Calculated properties

When Ba2Fe2O5 (P4/mmm, no. 123) (↑↓↑↓ spin order) is calculated with DFT-HSE06, the largest spin moment on one atom is 3.788 μB. In experiments on BaFeO2.5 (monoclinic vacancy-ordered perovskite, P21/c), the ordered moment is 3.8 μB (for Fe, 300 K, neutron powder diffraction).
When CrAlF6 (P4/mmm) (spins parallel) is calculated with DFT-HSE06, the largest spin moment on one atom is 2.378 μB.
We ran BEEF-vdW on KMnBiCl6 (P312) (spins alternating (0001) planes) and found that its largest spin moment on one atom is 4.484 μB.
We ran DFT-HSE06 on FeCl2 (P2_1, no. 4) (remark: not the ground state) and found that its largest spin moment on one atom is 3.683 μB. Experiment gives FeCl2 (hexagonal, R-3m) an ordered moment of 4.4 μB (for Fe, neutron diffraction).